Crystal; Space group; Case; experimental value; Method; Remark; Magnetization M [μB per atom]
B2 MnPd; -; +2.4% biaxial strain in the (001) plane; -; DFT-LDA; not the ground state; 2.17
ScMnAu2; P4/mmm; on the lattice of ScMnPt2; -; PBEsol+SOC; -; 0.61
Ta₂Co₃NiSi₄ (tantalum cobalt nickel silicide); No. 21; -; -; HSE06 hybrid DFT; doubtful: the cell isn't fully relaxed; 0.35
CuCo₂CrO₄ (copper cobalt chromium oxide); No. 12; +1.6% biaxial strain in the (001) plane; -; r2SCAN meta-GGA; doubtful: the run may have ended in a false, metastable or unconverged electronic or spin state; 0.53
RbMgCrCl₆ (rubidium magnesium chromium chloride); No. 149; on the lattice of RbMgCrBr6; -; HLE16; -; 0.33
BaLaFeHfO6; I-4; -; -; vdW-DF2; not the ground state; 0.50
intermetallic Y₃Co₇Au₂; No. 166; -; -; r2SCAN meta-GGA; -; 0.79
MgNiGaO₄ (magnesium nickel gallium oxide); No. 74; -0.5% biaxial strain in the (100) plane; -; DFT (PBEsol); -; 0.14
Mn3Pt5; P2/m; -1% biaxial strain in the (001) plane; -; r2SCAN meta-GGA; -; 0.00
MoBO₄; No. 82; on the lattice of CrBO4; -; r2SCAN meta-GGA; -; 0.17
Co3Pt; I4/mmm; -; -; DFT (PBEsol); -; 1.40
L10 PdFe; No. 123; -; PdFe (alloy, Fm-3m): saturation moment per atom = 1.685 μB (magnetic induction); WC; not the ground state; 0.00
intermetallic TiCo₂Sn; No. 123; -0.5% biaxial strain in the (001) plane; unstrained TiCo2Sn (L2_1 Heusler, Fm-3m): saturation moment per atom = 0.5 μB; HSE06 hybrid DFT; doubtful; 0.51
intermetallic Mo₆CoMn₂Ni₃; No. 99; -; -; DFT (PBEsol); doubtful; 0.28
intermetallic Fe₇Al₂; No. 164; -; -; DFT (PBEsol); -; 1.55
Mn₃FeB₃C; No. 6; -; -; r2SCAN meta-GGA; -; 1.05